r2SCAN predicts that intermetallic Mg3Au [P6_3/mmc, hexagonal] has a density of 5.58 g/cm³, an energy above competing phases of 19 meV/atom and a states at Fermi level of 0.27 per eV per atom.

r2SCAN gives the (231) surface of MnIr4 [I4/m] a surface energy of 2.62 J/m2.

HSE06 predicts that Ca2NI [P6_3/mmc, hexagonal] has a net moment of 0.00 μB/atom.

r2SCAN predicts that the (110) facet of magnesium tin oxide (MgSn2O5) [Cmcm, orthorhombic] has a surface energy of 0.90 J/m2.

HSE06 gives magnesium indium sulfide (Mg2In2S5) [P-3m1, trigonal] a calculated least direct gap of 2.16 eV and a calculated band gap with spin-orbit coupling of 2.13 eV.

r2SCAN+rVV10 predicts that NaVO2F2 [P21] has a volume of 12.4 Å³/atom. In experiments on it, the volume is 12.96 Å³/atom (diffraction).

HSE06 gives V3MoO6 [C2] a net moment of 0.00 μB/atom.

r2SCAN gives iron palladium antimonide (FePdSb6) [C2/m, monoclinic] an energy of formation of -0.14 eV/atom.

HSE06, as a correction to r2SCAN+U+rVV10 predicts that the (10-122) surface of Mg8Mn3O11 [R-3m] has an ionisation energy by HSE06 of 4.54 eV and an electron affinity by HSE06 at the most stable face of 0.39 eV.

r2SCAN+rVV10 predicts that zirconium tin oxide (ZrSnO4) [C2/c, monoclinic] has a net moment of 0.00 μB/atom.

r2SCAN+rVV10 predicts that the (150) facet of calcium gold nitride (Ca2AuN) [Cmcm, orthorhombic] has a surface energy of 0.83 J/m2.

r2SCAN predicts that a neutral Co vacancy in CoPt5 [P4/mmm] (Co-rich) has a defect formation energy of 1.60 eV.

r2SCAN+rVV10 predicts that palladium silicide (Pd8Si) [I4/mmm, tetragonal] has an elongation of the equilibrium shape of 1, a flatness of the equilibrium shape of 1, a share of the equilibrium shape on its main form of face of 39 %, a mean surface energy of the equilibrium shape of 1.81 J/m², a formation energy of a 5 nm particle of 0.003 eV per atom and a sphericity of the equilibrium shape of 0.96.

r2SCAN gives the (10-10) facet of zinc scandium nitride (ZnSc4N3) [P6_3/mmc, hexagonal] a work function of 2.89 eV.

r2SCAN+rVV10 predicts that the (12-2) intermetallic Pd4Ag7Au surface [P1, triclinic] has a surface energy of 1.40 J/m2.

r2SCAN predicts that the (10-14) intermetallic Eu2ZnSn3 surface [P6_3/mmc, hexagonal] (remark: on (10−14), next to Eu, Sn and Zn) has an energy of H2's fragments side by side in r2SCAN of -0.38 eV.

the study of a defect (r2SCAN+rVV10, against HSE06's band edges) gives the Ag interstitial in CdGa4Sb4S [R3m, rhombohedral] a defect's formation energy in mid-gap, under the growth that favours it of 1.37 eV and an interstitial's formation energy in mid-gap, from its element of 1.37 eV.

r2SCAN, for its lowest face gives tantalum vanadium carbide (Ta2VC3) [C2/m, monoclinic] a surface energy of 1.57 J/m² and a work function of 3.78 eV.

r2SCAN gives Ba3Ho2O5Cl2 [I4/mmm, tetragonal] a density of 6.15 g/cm³ and an energy above competing phases of -4 meV/atom.

HSE06 gives potassium calcium triiodide [Cmcm, orthorhombic] a calculated least direct gap of 4.80 eV.

r2SCAN predicts that the (103) facet of lanthanum niobium nitride (LaNbN2) [Pnma, orthorhombic] has a work function of 2.93 eV.

r2SCAN+D4 predicts that the (0001) La2TeI2 surface [R-3m, rhombohedral] has a surface energy of 0.08 J/m2.

r2SCAN predicts that intermetallic HgCd2 [I4/mmm, tetragonal] has a net moment of 0.00 μB/atom.

RPBE gives the (0001) facet of hafnium zinc nitride (Hf2ZnN) [P6_3/mmc, hexagonal] (remark: on the Hf side of (0001), next to Hf) a barrier to splitting adsorbed N2 in RPBE of 0.57 eV and an energy of N2's fragments side by side in RPBE of -4.67 eV.